DFT results

With DFT-HSE06, we obtain for ScBiO<sub>2</sub>Te (space group I4mm) a calculated band gap E<sub>g</sub> of 1.10 eV.

Calculations on Ga<sub>8</sub>Te<sub>3</sub>Se<sub>3</sub>S<sub>2</sub> (space group Pm) (+6.75% [100]/[010] shear strain) with HSE06@PBE yield a calculated band gap E<sub>g</sub> of 1.11 eV.

With DFT (LDA), we obtain for a sheet of PbSnO<sub>2</sub> a calculated band gap E<sub>g</sub> of 2.65 eV.

With GW (G₀W₀@PBE), we obtain for Ba<sub>2</sub>AlNbO<sub>6</sub> (space group P4/mmm) a calculated band gap E<sub>g</sub> of 1.87 eV.

With r2SCAN+D3(BJ), we obtain for MgHfSi<sub>2</sub>O<sub>7</sub> (space group C2) a calculated band gap E<sub>g</sub> of 5.55 eV.

Calculations on Ge<sub>5</sub>Sn (space group Imm2) with DFT-PBEsol yield a calculated band gap E<sub>g</sub> of 0.00 eV.

With DFT-PBE, we obtain for SrPbTiSnO<sub>6</sub> (space group R3m) a calculated band gap E<sub>g</sub> of 2.82 eV.

With WC, we obtain for a sheet of Hf2SSe2Te a calculated band gap E<sub>g</sub> of 0.00 eV.

In experiments on SnO2 (P42/mnm), the band gap is 3.5 eV (rutile). Calculations on cassiterite (SnO<sub>2</sub>) (input structure in space group 58, Pnnm) with DFT-HSE06 yield a calculated band gap E<sub>g</sub> of 2.03 eV.

Calculations on Ga<sub>2</sub>Al<sub>2</sub>SiO<sub>8</sub> (space group C2/m) with DFT-PBEsol yield a calculated band gap E<sub>g</sub> of 3.05 eV.

Measurements on Ag2Te (P21/c) find a band gap of 0.06 eV (bulk). With HSE06+D3(BJ), we obtain for Ag<sub>2</sub>Te (space group I4/mmm) (remark: doubtful: the step to a band edge, which was taken from another method's bands, may not hold here) a calculated band gap E<sub>g</sub> of 0.00 eV.

In experiments on unstrained BaTiO3 (tetragonal, P4mm), the band gap is 3.2 eV (approximate). Calculations on tetragonal BaTiO<sub>3</sub> ((001) biaxial strain, ε = +2%) with GW (G₀W₀@PBE) yield a calculated band gap E<sub>g</sub> of 3.16 eV.

Calculations on TiSiO<sub>4</sub> (space group Cmmm) ((001) biaxial strain, ε = +2%) with DFT-HSE06 yield a calculated band gap E<sub>g</sub> of 2.62 eV.

Calculations on Hf<sub>2</sub>V<sub>2</sub>Si<sub>3</sub>Ge (space group Pm) with SCAN yield a calculated band gap E<sub>g</sub> of 0.00 eV.

In the lab, MgTe (F-43m) shows a band gap of 3.5 eV (quoted in the Experimental column of Table 1). With PBE0, we obtain for zincblende MgTe a calculated band gap E<sub>g</sub> of 3.75 eV.

When Si3N4 (P31c) is measured, the optical gap is 5.6 eV (powder, diffuse reflectance edge). Calculations on α-Si<sub>3</sub>N<sub>4</sub> with DFT-r2SCAN yield a calculated band gap E<sub>g</sub> of 5.34 eV.